DFT results

[DFT (PBEsol)] Cu3Mn (#47) (remark: not the ground state): volume per atom = 11.9 Å³/atom
[r2SCAN+rVV10] ZnSnN2 (#160), under biaxial strain of -1% in the (0001) plane: volume per atom = 13.4 Å³/atom
[PET-OMat-S (machine-learned potential)] BaYMn2O5 (#123), +1.2% [001] uniaxial strain (remark: not the ground state): volume per atom = 13.9 Å³/atom; vs measured: unstrained BaYMn2O5 (P4/nmm): volume 13.08 Å³/atom (diffraction)
[DFT (PBEsol)] fluorite-type CoSi2 (Fm-3m), +0.5% biaxial strain in the (001) plane: volume per atom = 12.6 Å³/atom; vs measured: unstrained CoSi2 (Fm-3m): volume 12.87 Å³/atom (diffraction)
[rev-vdW-DF2] ordered W0.5Mo0.5Se2 (#164): volume per atom = 20.6 Å³/atom
[WC] ordered In0.5Sc0.25Al0.25N (#8), +1% [100] uniaxial strain: volume per atom = 14.0 Å³/atom
[PET-OMat-S (machine-learned potential)] V3Mn3Sn2 (#187), under biaxial strain of +0.8% in the (0001) plane: volume per atom = 14.7 Å³/atom
[PET-MAD-S 1.6 (machine-learned potential)] ordered Hf0.75Zr0.25O2 (#25), +1% [001] uniaxial strain: volume per atom = 11.2 Å³/atom
[PBE+U] Ba2LaMn4O8 (#65): volume per atom = 15.6 Å³/atom
[DFT (PBE)] Mo3Fe3AlGe (#6), under biaxial strain of +1.6% in the (010) plane: volume per atom = 14.2 Å³/atom
[DFT (PBE)] In2Ga2NAs3 (Pm): volume per atom = 22.8 Å³/atom
[DFT (r2SCAN)] ordered NiGe0.25Si0.75 (#4), pressure: 8 GPa: volume per atom = 11.7 Å³/atom